Simulation summary

| compound | symmetry | case | theory | remark | ω_max(Γ) [cm⁻¹] | observed |
|---|---|---|---|---|---|---|
| YNbS4 | C2/c, monoclinic | - | MACE-MPA-0 (machine-learned potential) | without LO-TO splitting | 366 | - |
| GaAuBi2 | R3m | at 3 GPa | PET-MAD-S 1.6 (machine-learned potential) | without LO-TO splitting | 192 | - |
| KPbIrH6 | F-43m, cubic | - | SevenNet-0 (machine-learned potential) | without LO-TO splitting | 1979 | - |
| VMoGe4 | C2/m, monoclinic | - | DFT-PBEsol | without LO-TO splitting | 277 | - |
| BI3 | P63/m | at 8 GPa | rVV10 | without LO-TO splitting | 692 | - |
| Mn4Al3Ge | P4/mmm, tetragonal | - | DFT-PBEsol | without LO-TO splitting | 350 | - |
| ordered ZnSe0.5Te0.5 | P3m1, trigonal | under 2 GPa pressure | DFT-PBEsol | without LO-TO splitting | 240 | - |
| Sc2TaAsO8 | Cmmm, orthorhombic | - | DFT-HSE06 | without LO-TO splitting | 849 | - |
| B2Al4AsSb5 | P3m1, trigonal | - | vdW-DF3-opt1 | without LO-TO splitting | 534 | - |
| stannic sulfide | Fd-3m, cubic | - | MACE-MPA-0 (machine-learned potential) | without LO-TO splitting | 316 | SnS2 (P-3m1): highest zone-centre phonon 339 cm⁻¹ (single crystal, room-temperature far-infrared reflectivity) |
| CuAl2AsS2 | I-4m2, tetragonal | - | WC | without LO-TO splitting | 446 | - |
| tetragonal potassium metaniobate | - | under uniaxial strain of +1% in the [001] direction | DFT-PBEsol | without LO-TO splitting | 604 | unstrained KNbO3 (orthorhombic perovskite, Amm2): highest zone-centre phonon 601 cm⁻¹ (ceramic, Raman) |
| FeTaF6 | Fm-3m, cubic | - | DFT-PBEsol | without LO-TO splitting | 581 | - |
| BaZnAlSi2 | I-4m2, tetragonal | - | DFT-PBEsol | without LO-TO splitting | 328 | - |
| YRhAuIn | Pmmm | - | DFT-HSE06 | without LO-TO splitting | 180 | - |
| CuAgB2S4 | I-4, tetragonal | - | DFT (LDA) | without LO-TO splitting | 664 | - |